DFT results

La$_{2}$YAl$_{3}$O$_{9}$ in P-3m1 was studied in SevenNet-l3i5 (machine-learned potential), where its elastic constant C44 equals 66.53 GPa, its Poisson's ratio (Hill average) equals 0.289, its longitudinal speed of sound in a polycrystal equals 7.349 km/s, its transverse speed of sound in a polycrystal equals 4.001 km/s and its elastic Debye temperature equals 600.8 K.

Within GGA-PBEsol, LiCuZr4Sb6 in I-42m (-2% uniaxial strain along [110]) is found to have a volume of 21.6 Å³ per atom.

Within PW91, Sc2PCl3 in P4/mmm (-1.5% uniaxial strain along [110]) is found to have a density of states within about 0.2 eV of the Fermi level of 0.358 states/eV per atom, an energy relative to the unstrained cell of 1.561 meV/atom and a uniaxial stress, positive in tension of -1.503 GPa.

Within GGA-PBE, MoReS$_{4}$ in P-6m2 (in the unit cell of MoReSe$_{4}$) is found to have a density of states within about 0.2 eV of the Fermi level of 0.410 states/eV per atom.

Within GGA-PBEsol, HfMo$_{2}$Cr in P2/m is found to have a density of states within about 0.2 eV of the Fermi level of 0.847 states/eV per atom, a mean Fermi velocity of 4.428 10⁵ m/s, a shear modulus (Hill average) of 75.21 GPa, a Young's modulus (Hill average) of 202.2 GPa, a Poisson's ratio (Hill average) of 0.344 and a longitudinal speed of sound in a polycrystal of 5.292 km/s.

ordered MgS$_{0.5}$Se$_{0.5}$ in P4/mmm (ε_[110] = -1.5%, uniaxial) was studied in GGA-PBE, where its mean electron mass equals 0.31 electron masses.

Within HSE06, MgSeO4 in Cmcm is found to have a theoretical band gap of 4.98 eV.

Within LDA, SrCu2O2 in I41/amd (+1% biaxial strain in the (001) plane) is found to have a volume of 14.0 Å³ per atom.

In experiments on Li2AuIn (F-43m) at ambient pressure, the volume is 16.90 Å³/atom (diffraction). Li$_{2}$AuIn in F-43m (P = 5 GPa) was studied in r2SCAN+SOC, where its volume equals 15.7 Å³ per atom.

A two-dimensional crystal of W$_{3}$Se$_{5}$Te was studied in GGA-PBEsol (remark: doubtful), where its mean electron mass equals 0.58 electron masses.

Within GGA-PBE, ordered Mg$_{0.5}$Zn$_{0.5}$Te in P-4m2 ((110) biaxial strain, ε$_{∥}$ = +2.4%, ε$_{⊥}$ = 0) is found to have a mean electron mass of 0.12 electron masses.

Within r²SCAN, InAu$_{3}$O$_{2}$ in Pmma (remark: doubtful) is found to have a lattice constant a of 7.650 Å, a lattice constant b of 6.102 Å, a lattice constant c of 4.957 Å and a mean distance from the Au site to its 2 nearest neighbours of 2.055 Å.

A two-dimensional crystal of NbSSe (biaxially strained in plane by +1%) was studied in GGA-PBEsol, where its lowest optical phonon at the zone centre (negative if imaginary) equals 156.6 cm⁻¹.

Experimentally, AgInTe2 (chalcopyrite, I-42d) at ambient pressure has a density of 6.12 g/cm³ (X-ray). AgInTe$_{2}$ in P-4m2 (P = 0.5 GPa) was studied in GGA-PBE, where its lattice constant a equals 4.572 Å, its lattice constant c equals 6.560 Å, its density equals 5.787 g/cm³, its mean distance to the nearest neighbour equals 2.797 Å, its shortest distance from In to its first shell of neighbours equals 2.848 Å and its longest distance from In to its first shell of neighbours equals 2.848 Å.

Within PBE0, GdScO$_{3}$ in P3m1 (remark: doubtful: the step to a band edge, which was taken from another method's bands, may not hold here) is found to have a theoretical band gap of 6.03 eV.

ordered Sb$_{2}$S$_{0.5}$SeTe$_{1.5}$ in Cm ((001) biaxial strain, ε$_{∥}$ = +2%, ε$_{⊥}$ = 0) was studied in PET-OMAD-S+D3(BJ) (machine-learned potential), where its energy relative to the unstrained cell equals 6.600 meV/atom and its mean in-plane stress, positive in tension equals 1.830 GPa.

ScNbO$_{4}$ in P-4m2 was studied in GGA-PBE (remark: doubtful), where its mean electron mass equals 0.64 electron masses.

Within GGA-PBE, Mo$_{4}$AlSe$_{8}$ in F-43m (remark: doubtful: it includes the strain energy of another functional's geometry) is found to have an energy of formation of -0.60 eV per atom.

Within GGA-PBEsol, ordered PtSn$_{0.5}$Si$_{0.5}$ in Pmn2$_{1}$ is found to have a theoretical band gap of 0.00 eV.

2H-BaMnO$_{3}$ in P6$_{3}$/mmc (P = 1.5 GPa) was studied in GGA-PBEsol (remark: not the ground state), where its net moment equals 0.60 μB per atom.

Experiment gives Ta (P-421m) a volume of 18.41 Å³/atom (diffraction). Ta in I4/mmm was studied in r2SCAN+rVV10, where its volume equals 18.3 Å³ per atom.

MoCoSi2 in P4/mmm was studied in MACE-MPA-0 (machine-learned potential), where its energy of formation equals -0.26 eV per atom.

Measurements on ZrV2 (Fd-3m) find a volume of 17.15 Å³/atom (diffraction). Within GGA-PBE, C15 ZrV$_{2}$ is found to have a volume of 16.6 Å³ per atom.

Within PET-OMAD-S (machine-learned potential), Pb$_{2}$ZnS$_{2}$Te in I4mm (P = 6 GPa) is found to have a volume of 24.5 Å³ per atom.